First-principles data

[DFT (PBEsol)] CaPt2Al (space group P4/mmm) (remark: without LO-TO splitting): top zone-centre optical mode = 320 cm^-1
[DFT (PBEsol)] Ta2W3Pb (space group Cmmm): mean atomic volume = 17.3 Å^3/atom
[DFT (PBEsol)] Cu2GaScS4 (space group I-4) (remark: doubtful): hole effective mass (harmonic mean over directions) = 2.629 m_0
[HLE16] Li2BaGeO4 (space group I-42m) (remark: doubtful): hole effective mass (harmonic mean over directions) = 1.614 m_0
[PET-OMat-S (machine-learned potential)] Al6N2P3As (space group Cm): formation energy from the elements = -0.66 eV per atom
[DFT (PBEsol)] PtCo4Ni3 (space group Pmm2), biaxially strained by -1% in the (010) plane: a = 2.499 Å, unit cell dimension b = 3.548 Å, lattice parameter c = 9.926 Å, calculated density = 11.45 g/cm3, nearest-neighbor distance averaged over all atoms = 2.398 Å, d_min(Pt–first shell) = 2.499 Å
[DFT (r2SCAN)] CaF2 (space group P63/mmc), P = 12 GPa: mean atomic volume = 10.7 Å^3/atom; vs expt.: CaF2 (Fm-3m) at ambient pressure: volume = 13.58 Å³/atom (diffraction)
[mTASK] Mg2Pb3S3Se2 (space group R-3m): hole effective mass (harmonic mean over directions) = 0.277 m_0, median of the energy distribution of optical transitions = 5.187 eV
[DFT (PBEsol)] NaLi2Rh3S6 (space group R-3): hole effective mass (harmonic mean over directions) = 1.249 m_0
[SevenNet-l3i5 (machine-learned potential)] CsBi2NbSe6 (space group C2/m) (remark: doubtful: it relaxed to a cell whose proportions differ from the given one's by over 8%; without LO-TO splitting): top zone-centre optical mode = 285 cm^-1
[rev-vdW-DF2] SnGeSSe (space group Pm): formation energy from the elements = -0.42 eV per atom
[DFT (r2SCAN)] SnSi8C (space group R3m), -2.4% uniaxial strain along [11-20]: mean atomic volume = 19.2 Å^3/atom
[DFT (PBEsol)] TaNbRu4 (space group P-3m1) (remark: without LO-TO splitting): top zone-centre optical mode = 330 cm^-1
[HSE06+D3(BJ)] C13H12N2O2 (space group P-1), P = 2 GPa: mean atomic volume = 8.2 Å^3/atom; vs expt.: C13H12N2O2 (P-1) at ambient pressure: volume = 10.06 Å³/atom (298 K, diffraction)
[DFT (r2SCAN)] La2FeCoO6 (space group R-3), -2.25% uniaxial strain along [0001], other dimensions held: computed band gap Eg = 1.14 eV
[PET-OMat-S (machine-learned potential)] Mo2VTe4 (space group P-1): mean atomic volume = 22.6 Å^3/atom
[DFT (r2SCAN)] In4Al2N3As3 (space group P3m1), P = 3 GPa: a = 3.743 Å, lattice parameter c = 18.83 Å, calculated density = 5.671 g/cm3, nearest-neighbor distance averaged over all atoms = 2.199 Å, d_min(N–first shell) = 1.835 Å, first-shell N bond distance (max.) = 2.239 Å
[AM05] Ta4NbFe (space group C2/m): total magnetic moment per atom = 0.03 μB per atom
[mBEEF] RaMoF6 (space group R-3m) (remark: doubtful: it includes the strain energy of another functional's geometry): formation energy from the elements = -3.26 eV per atom
[DFT-LDA] BiAlB2O6 (space group C2), +2.25% shear, axes [100] and [010] (remark: doubtful): hole effective mass (harmonic mean over directions) = 1.932 m_0
[DD-PBE0] Be2Sn2P3Sb (space group C2): computed minimum direct energy gap = 0.981 eV
[hybrid DFT (HSE06)] TiVB6 (space group Cm): Debye temperature from elastic constants = 1276 K
[DFT (PBEsol)] CaGeSe2 (space group Fd-3m): wavenumber of the lowest-lying optical phonon at the Brillouin zone centre (negative if imaginary) = 61.93 cm^-1, strong optical absorption onset E_onset at 10 μm⁻¹ = 2.303 eV, 589 nm reflectivity = 38.58 %, index of refraction n for 589 nm light = 4.250, extinction coefficient κ (λ = 589 nm) = 0.339, index of refraction n for 193 nm light = 0.549
[BLYP] hcp Ru: computed band gap Eg = 0.00 eV; vs expt.: band gap = 0 eV (hexagonal, a metal, no gap)